Rh₂MnSi in Pnma, no. 62 was studied in DFT-r2SCAN, where its largest atomic magnetic moment equals 3.89 μ_B, its μ_0M_s equals 0.00 T, its absolute value of the spin polarization at E_F equals 0.0 % and its E(lowest non-FM order) − E(FM) equals -34 meV per magnetic atom.

Within DFT-r2SCAN, BaThAt₆ in P3̄1c, no. 163 is found to have a calculated direct gap E_g^dir of 3.26 eV.

Co₂Pd₂Au in C2/m, no. 12 was studied in DFT-PBE, where its atomic volume equals 14 Å^3/atom.

Within r2SCAN+rVV10, vacancy-ordered double perovskite Cs₂TeBr₆ is found to have an atomic volume of 36 Å^3/atom. Measurements on it find a volume of 35.71 Å³/atom (diffraction).

ZnMnWBr₇ in C2, no. 5 was studied in r2SCAN+U+rVV10, where its density equals 4.81 g/cm^3.

tetragonal Bi₄Ti₃O₁₂ was studied in DFT-r2SCAN, where its magnetic moment per atom equals 0.0 Bohr magnetons per atom.

Within DFT-HSE06, RbNa₅O₃ in P4/nmm, no. 129 is found to have a calculated bandgap of 3.2 eV.

Within r2SCAN+D4, GeSb2O6 in P312 is found to have an atomic volume of 12 Å^3/atom.

Within r2SCAN+rVV10, BiSnI2 in R-3m is found to have a density of 6.06 g/cm^3 and a cohesive energy (E_coh) of 2.59 eV per atom.

KSc(CO₃)₂ in P6̄, no. 174 was studied in r2SCANh, where its heat of formation equals -2.2 eV per atom.

Within DFT-r2SCAN, Rb₂HfF₆ in C2/c, no. 15 is found to have a magnetic moment per atom of 0.0 Bohr magnetons per atom.

Within DFT-r2SCAN, Hf₂Re₃Os in Ama2, no. 40 is found to have an atomic volume of 17 Å^3/atom.

CoInF3 in Pm-3m was studied in r2SCAN+U, where its heat of formation equals -2.1 eV per atom.

tetragonal MoB was studied in DFT-r2SCAN, where its calculated bandgap equals 0.0 eV. In experiments on it, the band gap is 0 eV (α, metallic, no gap).

KCoS₂ in Cmcm, no. 63 was studied in DFT-r2SCAN, where its atomic volume equals 23 Å^3/atom.

YNiSi in Pnma, no. 62 was studied in DFT-PBEsol, where its heat of formation equals -0.9 eV per atom.

Na₂WTcO₆ in R3, no. 146 was studied in DFT-r2SCAN, where its magnetic moment per atom equals 0.0 Bohr magnetons per atom.

La2RhI2 in R-3m was studied in r2SCAN+rVV10, from the Fermi surface, where its mean plasma frequency equals 2.21 eV.

Mn6OF11 in Amm2 was studied in r2SCAN+U, where its heat of formation equals -2.8 eV per atom.

Within DFT-HSE06, BaLuCuTe2S in Cmcm is found to have a calculated direct gap E_g^dir of 1.79 eV.

Within r2SCAN+U, WCl₄ in C2/m, no. 12 is found to have a heat of formation of -1.0 eV per atom. In the lab, WCl4 (rhombohedral) shows a formation enthalpy of -443.5 kJ/mol (298 K).

Ra₂CoMoO₆ in Fm3̄m, no. 225 was studied in PBEsol+DMFT at 600 K, where its percentage of magnetic-ion-derived states at the poorer edge of the DMFT gap E_g, reported as 0 if E_g is zero or set by a wide band equals 3 % and its DMFT average long-lived local moment per Co atom equals 2.9 μ_B.

V₁₂S₇ in P6̄, no. 174 was studied in DFT-PBE, where its heat of formation equals -0.7 eV per atom.

LiCrVF₆ in P3̄1c, no. 163 was studied in DFT-PBE, where its heat of formation equals -2.7 eV per atom.

Y3Bi4O8Cl5 in P4mm was studied in r2SCAN+rVV10, where its heat of formation equals -2.4 eV per atom.

Within DFT-PBE, double perovskite Sr₂ErRuO₆ is found to have a density of 6.50 g/cm^3 and an E_hull (compound itself excluded from the hull) of -16 meV/atom.

Cs5Cd2F9 in I4/mmm was studied in DFT-r2SCAN, where its density equals 5.00 g/cm^3, its E_hull (compound itself excluded from the hull) equals 3 meV/atom and its cohesive energy (E_coh) equals 3.63 eV per atom.

CsCaSb in P4/nmm, no. 129 (start: HSE06) was studied in G0W0@HSE06, where its lowest direct HSE06+G0W0 bandgap equals 3.02 eV and its excess of the smallest direct quasiparticle bandgap over the fundamental one in one-shot GW from HSE06 equals 0.16 eV.

Na₃Co₄S₈ in P3̄m1, no. 164 was studied in DFT-PBE, where its density equals 3.58 g/cm^3, its E_hull (compound itself excluded from the hull) equals 7 meV/atom, its cohesive energy (E_coh) equals 3.81 eV per atom and its DOS at the Fermi level equals 0.83 per eV per atom.

Within DFT (LDA), antiperovskite CoNi₃N (compare: elements) is found to have a DFT-LDA atomic volume of 9.69 Å^3/atom, an E_form calculated within the LDA of 0.061 eV per atom and a maximum atomic moment m_max within the LDA of 1.85 μ_B.

Within DFT-r2SCAN, Mg5Ni3Sb in P2 (no spin) is found to have a heat of formation of -0.2 eV per atom.

Within DFT-r2SCAN, Cs₃TaSnAs₄ in C2/m, no. 12 is found to have an atomic volume of 43 Å^3/atom.